Computed values

compound	space group	system	theory	remark	atomic volume [A^3/atom]	experiment
Ag2ZnSiS4	Pc	+0.5% uniaxial strain along [001]	MACE-MPA-0 (machine-learned potential)	-	21.5	-
low cristobalite (silicon dioxide)	-	-	PET-MAD-S 1.6 (machine-learned potential)	-	14.4	volume = 14.36 Å³/atom (301 K, diffraction)
InSnO3	P-31m	-	PET-OMat-S (machine-learned potential)	-	17.8	-
CrO2Cl2	P2_1	at 0.5 GPa	MACE-MPA-0+D3(BJ) (machine-learned potential)	-	20.9	-
IrTe6Br3	R-3c	-	r2SCAN+rVV10	-	31.1	-
CsNa2OCl	P4/mbm	-	GAM	-	27.6	-
SnPtS4	P3m1	-3% biaxial strain in the (0001) plane	PET-OMAD-S+D3(BJ) (machine-learned potential)	doubtful: it relaxed to a cell whose proportions differ from the given one's by over 8%	18.3	-
Ba4Zn6AlTlSn8	I-42m	-	PET-OMat-S (machine-learned potential)	-	27.5	-
CO2 (carbon dioxide)	Pa-3	at 2 GPa	rVV10	-	12.4	CO2 (Pa-3) at ambient pressure: volume = 14.82 Å³/atom (150 K, diffraction)
C10H24Cu2N4O8	P-1	at 4 GPa	r2SCAN+D3(BJ)	not the ground state	7.2	C10H24Cu2N4O8 (P-1) at ambient pressure: volume = 8.57 Å³/atom (123 K, diffraction)
C7H8N4Te	P21	-3% biaxial strain in the (010) plane	rVV10	-	10.8	-
Rb2KNbO4	I-42m	-	vdW-DF2	-	24.6	-
Si7C3	Cm	-	r²SCAN	-	13.9	-
chalcopyrite cadmium tin diarsenide	I-42d	+1.5% biaxial strain in the (001) plane	PBEsol	-	28.3	-
C2H6IN	Pbca	-	HSE06+D3	-	12.7	-
C26H18N4Ni	Cmc21	at 1.5 GPa	rVV10	doubtful: the cell isn't fully relaxed	8.5	C26H18N4Ni (Cmc21) at ambient pressure: volume = 9.38 Å³/atom (150 K, diffraction)
Tl2NbO3F	I4mm	-1.5% uniaxial strain along [100]	PET-OMat-S (machine-learned potential)	-	17.7	-
Pt2NiTi3	R3m	-	r²SCAN	-	17.7	-
CuNbO3	C2/m	+4.5% uniaxial strain along [100]	HSE06	-	14.3	unstrained CuNbO3 (C2/m): volume = 13.54 Å³/atom (diffraction)
Zr4CuIn3	P4/mmm	-	SevenNet-0 (machine-learned potential)	-	21.3	-
ordered Mg0.5Cd0.5Te0.25Se0.75	P1	-	r²SCAN	-	29.1	-
Ta3NbMo4	P4/mmm	-	PBEsol	-	16.3	-
Ba2ZnSO6	R-3m	-	r²SCAN	-	12.5	-
La4PdO7	C2/m	+1% uniaxial strain along [001]	r²SCAN	-	15.5	unstrained La4PdO7 (C2/m): volume = 15.51 Å³/atom (diffraction)
Fe2CrCSn	P4/mmm	-1% biaxial strain in the (001) plane	rVV10	doubtful	11.9	-
BaIr	Cmcm	-	OFR2	-	30.0	-
ordered Mg0.5Zn0.5O	Pm	-	LDA	-	11.6	-
Na3Ga	P4/mmm	-	LDA	-	26.6	-
GeMnSe4	C2/m	-	rVV10	-	22.0	-
SnTe3	P4/nmm	-	SG4	-	30.4	-
GeS2 (germanium(IV) sulfide)	P4_2/nmc	at 3 GPa	PBEsol+D3(BJ)	-	19.5	GeS2 (I-42d) at ambient pressure: volume = 22.88 Å³/atom (diffraction)
V2Pt3S4Se6	P3m1	-0.75% biaxial strain in the (0001) plane	r2SCAN+D3(BJ)	-	20.0	-